Calculated properties

monoclinic C12H8AuN5O3 (C2, No. 5), biaxially strained by -1.5% in the (001) plane by HSE06+D3(BJ) (remark: doubtful) → hole effective mass mh* harmonically averaged over directions 1.921 m0
tetragonal InCd2NaSe4 (I-42m, No. 121) by PBEsol → Debye temperature from elastic constants 163.3 K
orthorhombic RhIr5Ta2 (Amm2, No. 38) by PET-OMat-S (machine-learned potential) (remark: without LO-TO splitting) → maximum zone-center phonon frequency (no LO-TO splitting) 215 cm⁻¹
tetragonal V4WTi5 (P4/mmm, No. 123), external pressure of 4 GPa by r²SCAN → unit-cell edge length a 3.130 Å, unit-cell parameter c 15.21 Å, density ρ 6.988 g/cm3, average nearest-neighbour interatomic distance 2.669 Å, ⟨d⟩ from the V site to its 8 NNs 2.680 Å
orthorhombic SnSi4 (Imm2, No. 44), lattice fixed to that of GeSi4 by PBEsol → calculated band-gap energy 0.00 eV
orthorhombic GaIn5N4Sb2 (Pmm2, No. 25) by PBEsol → heat of formation -0.01 eV/atom
rhombohedral HfMg2AsO6 (R3, No. 146) by PBEsol → heat of formation -2.50 eV/atom
monoclinic As2Te3 by r2SCAN+D3(BJ) → cell volume per atom 29.0 A^3/atom; vs experimental value: volume 28.45 Å³/atom (diffraction)